Calculated properties

[MACE-MPA-0 (machine-learned potential)] LaNi3ZnAl (space group No. 10): bulk modulus B0 = 102 GPa
[optPBE-vdW] HfZrPtSe6 (space group No. 156), +0.5% equibiaxial strain in (0001): computed smallest direct gap = 0.881 eV
[LDA] ScRhCu2 (space group No. 139): enthalpy of formation = -0.47 eV per atom
[PET-OMAD-S+D3(BJ) (machine-learned potential)] sulphur trioxide (SO3) (space group No. 14) (remark: without LO-TO splitting): highest phonon wavenumber at q = 0 (without LO–TO splitting) = 1485 1/cm
[bond-order (force field)] ordered Cd0.2Zn0.8Te (space group No. 156): elastic stiffness c44 = 20.48 GPa, Poisson's ratio (Hill) = 0.328, longitudinal wave speed cL in a polycrystal = 3.615 km s⁻¹, shear sound speed (polycrystalline) = 1.828 km s⁻¹, Debye temperature from elastic constants = 199.5 K
[r²SCAN] ordered In1.5Ga1.5As2Bi (space group No. 156): DOS within ~0.4 eV of EF = 0.092 states/eV per atom
[HSE06] Cs2TiSe3 (space group No. 63), +1% equibiaxial strain in (010): longest Se–neighbour distance in the first coordination sphere = 2.534 Å, perpendicular strain ε⊥ along the (010) normal = -0.736 %
[PBEsol+D3] antiperovskite Sr3SnO (space group Pm-3m), +1.6% uniaxial strain along [001], other dimensions held (remark: without LO-TO splitting): highest phonon wavenumber at q = 0 (without LO–TO splitting) = 268 1/cm
[HSE06] ordered In0.75Al0.25P (space group No. 121), -2.4% equibiaxial strain in (100): computed smallest direct gap = 2.043 eV [lab value: In0.75Al0.25P (alloy, P63mc): band gap 2.05 eV (nanostructure, 300 K, cathodoluminescence)]
[r²SCAN] Sc4AuAg3 (space group No. 123): theoretical density = 7.352 g cm⁻³, ⟨dNN⟩ = 2.941 Å, unit cell dimension a = 3.411 Å, length of lattice vector c = 13.60 Å, average distance from the Au site to its 8 nearest neighbors = 2.925 Å
[GGA-PBEsol] ordered K0.5Rb0.5IO3 (space group No. 6): lowest zone-center optical phonon frequency (negative if imaginary) = -37.88 1/cm
[HSE06] 4H-gold, initial symmetry P63/mmc (remark: doubtful: it includes the strain energy of another functional's geometry): ΔE vs. FCC = 15.26 meV atom⁻¹